{"compound": "MgCa5", "space_group": "P-62m, #189", "system": "neutral Ca vacancy (VCa) (next to 10 Ca and 2 Mg), 36-atom cell", "method": "DFT (LDA)", "DOS near E_F (about ±0.4 eV) [states/eV per atom]": 1.205}
{"compound": "(110) Tl2PdF6 surface", "space_group": "Fm-3m, #225", "system": "12.1 Å film", "method": "DFT-PBEsol", "theoretical minimum direct energy gap [eV]": 1.671}
{"compound": "TaHfS2Se2", "space_group": "C2/m, #12", "system": "two-dimensional crystal, 4 layers", "method": "r2SCAN+D3(BJ)", "energy of cleavage [J/m^2]": 0.5}
{"compound": "SnLu2Cl2", "space_group": "P-3m1, #164", "system": "two-dimensional crystal, 2 layers", "method": "r2SCAN+D3(BJ)", "workfunction [eV]": 3.5}
{"compound": "Ba5Al5Sn", "space_group": "P-6m2", "system": "Cd substituting for Sn, 1 in 4", "method": "WC", "DOS near E_F (about ±0.4 eV) [states/eV per atom]": 0.518}
{"compound": "MgHg3O2S2", "space_group": "C2", "method": "MACE-MPA-0+D3(BJ) (machine-learned potential)", "polycrystalline transverse sound velocity [km s⁻¹]": 1.220, "Debye temperature from elastic constants [K]": 151.9}
{"compound": "Ga2TeSe", "space_group": "Pnma", "system": "sheet, 1 layer", "method": "HISS+SOC", "CBM effective mass [m0]": 0.20}
{"compound": "CaAg2Cu9", "space_group": "C2/m", "system": "neutral O interstitial, 36-atom cell", "method": "DFT-HSE06", "DOS near E_F (about ±0.4 eV) [states/eV per atom]": 0.237}
{"compound": "MoV", "system": "(001)-oriented slab, about 12 Å thick ({100} on the underlying cubic axes)", "method": "DFT-HSE06", "workfunction [eV]": 4.0}
{"compound": "(11-20) Cd2SSe surface", "space_group": "P3m1, #156", "system": "4.2 Å film", "method": "DFT-r2SCAN", "VBM depth below vacuum [eV]": 6.3}
{"compound": "(101) Mg4Ca3 surface", "space_group": "I4/mmm, #139", "system": "11.1 Å film", "method": "PET-MAD-S 1.6 (machine-learned potential)", "γ_surf [J/m^2]": 0.7}
{"compound": "molybdenum(IV) telluride", "space_group": "P-6m2, #187", "system": "two-dimensional crystal, 1 layer", "method": "r2SCAN+rVV10", "energy of cleavage [J/m^2]": 0.2}
{"compound": "Ti2In", "space_group": "Cmcm", "system": "(010) surface, 14.4 Å film", "method": "DFT-HSE06", "theoretical VBM–CBM gap [eV]": 0.0}
{"compound": "(001) BiRuPb2O6 surface", "space_group": "P21/c, #14", "system": "12.5 Å film", "method": "DFT-r2SCAN", "remark": "not the ground state", "theoretical VBM–CBM gap [eV]": 0.4}
{"compound": "Sn3Ge5Si4", "space_group": "Cm, #8", "system": "Al atom occupying a Ge lattice site (AlGe) (site 5 of 5), 1 in 15", "method": "DFT-PBEsol", "remark": "doubtful", "ΔE_sub [eV]": 0.2}
{"compound": "(11-20) radium oxide surface", "space_group": "P63/mmc, #194", "system": "3.9 Å film", "method": "r2SCAN+SOC", "remark": "doubtful: it includes the strain energy of another functional's geometry", "γ_surf [J/m^2]": 0.3}
{"compound": "Pb4SeTe3", "space_group": "C2/m", "system": "neutral Se vacancy, 48-atom cell, from the pure elements", "method": "DFT-r2SCAN", "E_f [eV]": 2.6}
{"compound": "zinc-blende ZnS", "system": "Re atom occupying a Zn lattice site (ReZn), 12.5% Re", "method": "TM", "total magnetic moment per cell [μ_B]": 0.984, "highest spin magnetic moment among all atomic sites [μ_B]": 0.555}
{"compound": "dialuminum tritelluride", "space_group": "I41md, #109", "system": "Zn atom occupying an Al lattice site (ZnAl), 1 in 12", "expt.": "undoped Al2Te3 (phase not stated): band gap = 2.5 eV", "method": "BEEF-vdW", "theoretical largest gap near E_F [eV]": 1.446, "theoretical E_LUMO − E_HOMO [eV]": 0.000}
{"compound": "Ta7W5", "space_group": "Cmmm", "system": "neutral W-on-Ta antisite (next to 8 Ta), 24-atom cell, W-rich", "method": "PET-OMat-S (machine-learned potential)", "E_f [eV]": -0.3}
{"compound": "ZrVB4", "space_group": "P6/mmm", "system": "Hf substituting for Zr, 1 in 4", "method": "revTPSS", "spectral reflectance at 589 nm [%]": 51.34, "n at 589 nm": 2.676, "k (589 nm)": 2.913, "n at 193 nm": 2.213, "k (193 nm)": 1.676}
{"compound": "calcium silicon nitride", "space_group": "I-42d, #122", "system": "Ge atom occupying a Si lattice site (GeSi), 1 in 16", "expt.": "undoped CaSiN2 (Pbca): optical gap = 4.5 eV (at an unstated temperature, by diffuse reflectance)", "method": "DFT-HSE06", "theoretical largest gap near E_F [eV]": 5.384, "theoretical E_LUMO − E_HOMO [eV]": 5.384}
{"compound": "V2Te3", "space_group": "R-3c", "system": "neutral Te interstitial, 30-atom cell, Te-rich", "method": "DFT-PBEsol", "E_f [eV]": 2.7}
{"compound": "Ta2Mo3S10", "space_group": "Cm", "system": "sheet, 1 layer", "method": "HISS", "DOS near E_F (about ±0.2 eV) [states/eV per atom]": 0.208}